{"compound": "RuCaGe", "space_group": "P4/nmm", "method": "r2SCAN", "mass density [g cm⁻³]": 5.74, "signed distance to the hull of all other phases (positive above) [meV/atom]": -48, "atomisation energy per atom [eV atom⁻¹]": 4.69, "electronic DOS g(EF) [per eV per atom]": 0.33}
{"compound": "SrHSeI", "space_group": "P63mc", "method": "r2SCAN+rVV10", "ΔHf [eV atom⁻¹]": -1.30}
{"compound": "YAP (AlYO3)", "method": "an optimally tuned hybrid (PBE-based, with a spin-orbit correction)", "computed optimally tuned hybrid-functional separation between the lowest direct gap and the fundamental gap [eV]": 0.00}
{"compound": "Mn3O4", "space_group": "I41/a", "measured": "Mn3O4 (spinel): saturation moment per atom 0.264 μB (4 K)", "method": "PBE", "net magnetic moment μ [Bohr magnetons per atom]": 0.43}
{"compound": "In3Cd5Rb2O10", "space_group": "Pm", "method": "r2SCAN", "net magnetic moment μ [Bohr magnetons per atom]": 0.00}
{"compound": "calcite-type NiCO3", "measured": "volume 9.05 Å³/atom (diffraction)", "method": "r2SCAN+rVV10", "atomic volume [Å³/atom]": 8.8}
{"compound": "WCr2MnO8", "space_group": "Imm2", "method": "r2SCAN+U", "mass density [g cm⁻³]": 6.43, "signed distance to the hull of all other phases (positive above) [meV/atom]": 22}
{"compound": "Be2NaH5", "space_group": "P321", "method": "r2SCAN", "average energy required to remove all H2 [eV per molecule]": 0.60, "theoretical gravimetric H2 release capacity [%]": 10.94}
{"compound": "Rb2Zn2W3O12", "space_group": "R3", "method": "r2SCAN", "atomic volume [Å³/atom]": 16.8}
{"compound": "PtPbTe", "space_group": "P213", "method": "r2SCAN", "computed VBM–CBM gap [eV]": 0.00}
{"compound": "Be2Ni2Si", "space_group": "P3m1", "method": "PBEsol", "atomic volume [Å³/atom]": 10.4}
{"compound": "KOsO3", "space_group": "R-3", "method": "r2SCAN", "net magnetic moment μ [Bohr magnetons per atom]": 0.00}
{"compound": "Pt2NiHo3Ge3", "space_group": "P-62m", "method": "PBE", "mass density [g cm⁻³]": 11.35, "signed distance to the hull of all other phases (positive above) [meV/atom]": 53, "electronic DOS g(EF) [per eV per atom]": 0.34}
{"compound": "Cu3Li8Sb4", "space_group": "P-43m", "method": "PBE", "mass density [g cm⁻³]": 4.83, "signed distance to the hull of all other phases (positive above) [meV/atom]": 26, "atomisation energy per atom [eV atom⁻¹]": 2.72, "electronic DOS g(EF) [per eV per atom]": 0.18}
{"compound": "Gd4Sb3", "space_group": "I-43d", "method": "r2SCAN", "mass density [g cm⁻³]": 8.18, "signed distance to the hull of all other phases (positive above) [meV/atom]": -26, "atomisation energy per atom [eV atom⁻¹]": 4.62, "electronic DOS g(EF) [per eV per atom]": 0.15}
{"compound": "BiMoI4Br2", "space_group": "C2", "method": "HSE06", "computed direct band gap [eV]": 3.01}
{"compound": "Na5C3N5", "space_group": "I4mm", "method": "HSE06", "computed VBM–CBM gap [eV]": 4.61}
{"compound": "HgTl2SiS4", "space_group": "I-42m", "method": "r2SCAN+rVV10", "ΔHf [eV atom⁻¹]": -0.56}
{"compound": "SrPuF6", "space_group": "Fm-3m", "method": "r2SCAN", "remark": "the magnetic order is undecided", "net magnetic moment μ [Bohr magnetons per atom]": 0.50}
{"compound": "KCsTe", "space_group": "Pnma", "method": "HSE06", "computed VBM–CBM gap [eV]": 2.88}
{"compound": "ZnMnCrO4", "space_group": "P43", "method": "r2SCAN", "computed VBM–CBM gap [eV]": 0.75}
{"compound": "NbFeCsO4", "space_group": "I-4", "method": "PBE", "atomic volume [Å³/atom]": 22.9}
{"compound": "CaPt2Cu3", "space_group": "P6/mmm", "method": "r2SCAN", "net magnetic moment μ [Bohr magnetons per atom]": 0.00}
{"compound": "Ni5PtZn2", "space_group": "P-4m2", "method": "r2SCAN", "mass density [g cm⁻³]": 10.94, "signed distance to the hull of all other phases (positive above) [meV/atom]": 43, "atomisation energy per atom [eV atom⁻¹]": 4.16, "electronic DOS g(EF) [per eV per atom]": 0.73}
{"compound": "Ag5Li7S6", "space_group": "P1", "method": "r2SCAN+rVV10", "net magnetic moment μ [Bohr magnetons per atom]": 0.00}
{"compound": "Th3Pt3As4", "space_group": "P3m1", "method": "r2SCAN+rVV10", "ΔHf [eV atom⁻¹]": -1.13}
{"compound": "Pb2K2Ge2O7", "space_group": "P-3", "method": "r2SCAN", "mass density [g cm⁻³]": 5.43, "signed distance to the hull of all other phases (positive above) [meV/atom]": -49, "atomisation energy per atom [eV atom⁻¹]": 4.45}
{"compound": "CaCu2Ga", "space_group": "R-3m", "method": "r2SCAN", "atomic volume [Å³/atom]": 18.9}
{"compound": "AuBiSeCl2", "space_group": "Cmcm", "method": "HSE06", "computed VBM–CBM gap [eV]": 2.22}
{"compound": "LuPt2BeSi", "space_group": "P4/nmm", "method": "the learned potential PET-MAD, at its own relaxed structure and not DFT's", "mean atomic volume of the MLFF-optimized structure [Å³/atom]": 15.76, "formation energy from a machine learning potential at its own optimized geometries [eV atom⁻¹]": -1.006, "ΔE_MLIP vs. competing phases (all phases MLIP-relaxed) [meV/atom]": 58}
{"compound": "PtFe3", "space_group": "P4/mbm", "system": "transition: Curie", "method": "PBE linear response", "linear-response Curie–Weiss temperature ΘCW [K]": 867, "width of the magnon spectrum calculated by linear response [meV]": 307}
{"compound": "VCsSe2", "space_group": "P-1", "method": "r2SCAN+rVV10", "mass density [g cm⁻³]": 4.30, "signed distance to the hull of all other phases (positive above) [meV/atom]": 52, "atomisation energy per atom [eV atom⁻¹]": 3.97}